Calculated properties

Crystal  Space group  Functional  Result  experiment
Co3ZnH  Pm-3m  GGA-PBEsol  V/N 9 Å3/atom  -
YCaLiF6  #143  r2SCAN, at 300 K with vibrations  vibrationally corrected r²SCAN volume at room temperature 11.72 Å3/atom  -
CdMoO6Se  #4  r2SCAN+rVV10  ΔH_f -1.5 eV atom⁻¹  -
Co2O3H3Br  #166  GGA-PBE  V/N 12 Å3/atom  -
Nb6SbTe  #200  r²SCAN  ΔH_f -0.3 eV atom⁻¹  -
YCsBr3  #194  r2SCAN+rVV10  V/N 36 Å3/atom  -
ZnAgAs  #216  HSE  ρ 6.96 g/cc  -
MnCoRbS3  #20  r²SCAN  ρ 3.38 g/cc; decomposition energy (negative if stable) 54 meV/atom; cohesive energy (E_coh) 3.86 eV atom⁻¹  -
Hf6N  #162  r²SCAN  net magnetization 0.0 μ_B/atom  -
WBa3O6  #12  PBE0  calculated band gap 4.8 eV  -
L21 CrFe2Si  -  r²SCAN  net magnetization 0.0 μ_B/atom  saturation moment per atom 0.5125 μB (polycrystal, 5 K, saturation magnetisation)
SnHgCs2F6  #225  r²SCAN  calculated band gap 3.7 eV  -